First-principles data

* LiCeCu2P2 [P-3m1], (11-20) surface, 4.0 Å film: DFT (r2SCAN) ionization energy 3.27 eV
* monoclinic CuY₂Mg₂ [C2/c, monoclinic]: DFT (r2SCAN) lattice constant a 8.469 Å, lattice constant b 13.64 Å, lattice constant c 5.515 Å
* CoPdO₂ delafossite, W incorporated on the Co sublattice, doped with 14.3% tungsten: optB86b-vdW density of states within about 0.4 eV of the Fermi level 0.487 states/eV per atom
* monoclinic AlIn₆P₃As₄ [Cm, monoclinic], neutral In monovacancy (site 4 of 6), 42-atom host supercell: DFT-PBEsol density of states within about 0.4 eV of the Fermi level 0.482 states/eV per atom
* cubic Y₄O [Pm-3m, cubic], Cl incorporated on the O sublattice, 1/8 substitution: DFT-PBEsol substitution energy 2.60 eV
* monoclinic GeSi₂N₄ [P2₁/m, monoclinic], Ga incorporated on the Si sublattice (site 2 of 2), doped with 25% gallium: DD-r²SCANH (remark: doubtful) net spin moment of the cell 0.300 μB, largest spin moment on one atom 0.205 μB
* monoclinic HfTe₃ [P2₁/m, monoclinic], I incorporated on the Te sublattice (site 1 of 3), 1/24 substitution: rev-vdW-DF2 density of states within about 0.4 eV of the Fermi level 0.304 states/eV per atom
* orthorhombic NaCs₃Te₄ [Immm, orthorhombic], (010) face, 6.5 Å thick film: DFT-PBEsol surface energy 0.21 J/m²
* monoclinic In₂Te₃ [Cm, monoclinic], Sb incorporated on the Te sublattice (3-fold site), 1/21 substitution: hybrid DFT (HSE06) calculated widest gap near the Fermi level 0.945 eV, calculated gap between filled and empty levels 0.000 eV; vs measured: undoped In2Te3 (sphalerite, high-temperature, F-43m): band gap = 1.0 eV (298 K, approximate)
* monoclinic Cu₄W [Pm, monoclinic], neutral interstitial O, copper-rich, 30 atoms/cell: hybrid DFT (HSE06) (remark: doubtful: it includes the strain energy of another functional's geometry) formation energy -2.24 eV
* rhombohedral YMg₅ [R32, rhombohedral], (10-10) face, 4.8 Å thick film: vdW-DF-C09 (remark: doubtful: it includes the strain energy of another functional's geometry) surface energy 0.97 J/m²
* NbCoGe [P63mc]: MACE-MPA-0 (machine-learned potential) shear modulus (Hill average) 74.60 GPa, Young's modulus (Hill average) 199.9 GPa, elastic constant C11 334.3 GPa, elastic constant C12 184.5 GPa, elastic constant C13 163.6 GPa, elastic constant C33 229.7 GPa
* Y4Rh3Au [P4/mmm], neutral Au vacancy, 32-atom cell, from the pure elements: DFT-PBEsol formation energy 1.89 eV
* orthorhombic Ta₂SrO₆ [Pnma, orthorhombic], K incorporated on the Sr sublattice, 1/4 substitution: r²SCAN-L net spin moment of the cell 1 μB, largest spin moment on one atom 0.402 μB
* gray As [R-3m, rhombohedral]: rVV10 volume 23.7 Å³ per atom; vs measured: volume = 21.52 Å³/atom (299 K, diffraction)
* tetragonal Ni₂Mn [I4₁/amd, tetragonal]: HSEsol density of states within about 0.4 eV of the Fermi level 0.360 states/eV per atom, spin polarisation near the Fermi level -49.44 %, largest spin moment on one atom 3.832 μB
* tetragonal ZnPd₆Mo [P4/mmm, tetragonal], W incorporated on the Mo sublattice, 1/4 substitution: hybrid DFT (HSE06) substitution energy -0.13 eV
* monoclinic Al₁₂Ga₉In₃GeAs₂₃ [Cm, monoclinic]: DFT (r2SCAN) calculated gap between filled and empty levels 0.000 eV
* orthorhombic Co₆WTa [Pmm2, orthorhombic]: DFT-PBEsol lattice constant a 4.054 Å, lattice constant b 5.082 Å, lattice constant c 4.439 Å, density 13.04 g/cm³, mean distance to the nearest neighbour 2.478 Å, mean distance from Ta to its 12 nearest neighbours 2.553 Å
* In8P3Sb5 [R3m], neutral P vacancy (site 2 of 3), 48-atom cell, from the pure elements: DFT (r2SCAN) (remark: doubtful) formation energy 2.26 eV
* cubic FeCo₂Si [Pm-3m, cubic]: DFT (LDA) calculated band gap 0.00 eV
* rhombohedral CdMgS₂ [R3m, rhombohedral], neutral Cd monovacancy (site 1 of 2), 32-atom host supercell: DD-PBE0 calculated widest gap near the Fermi level 2.058 eV, calculated gap between filled and empty levels 0.605 eV, net spin moment of the cell 2 μB, largest spin moment on one atom 0.441 μB
* orthorhombic Sc₂O₂ClBr [Pmm2, orthorhombic], 2D sheet, 2L: r²SCAN+D3(BJ) (remark: doubtful) electron affinity 4.07 eV
* monoclinic Cr₂Zr₂HfN₅ [C2/m, monoclinic], neutral N monovacancy (next to 2 Cr, 1 Hf and 3 Zr), 30-atom host supercell: DFT (r2SCAN) density of states within about 0.4 eV of the Fermi level 0.314 states/eV per atom, spin polarisation near the Fermi level 17.69 %, net spin moment of the cell 17.25 μB, largest spin moment on one atom 2.880 μB